PET-OMAD-S (machine-learned potential) run on intermetallic W2Ru5Ag (space group Amm2) finished: formation energy = 0.12 eV per atom
HSE run on intermetallic Mo3Al5 (space group Cmmm) finished: calculated band gap = 0.00 eV
GGA-PBEsol run on pyrochlore-type indium pyrosilicate (remark: without LO-TO splitting) finished: highest zone-center phonon frequency = 819 cm⁻¹ [observed: In2Si2O7 (C2/m): highest zone-centre phonon 1175 cm⁻¹ (infrared spectroscopy)]
r²SCAN run on ZnMg3STe3 (space group Pmm2) finished: static dielectric constant = 8.0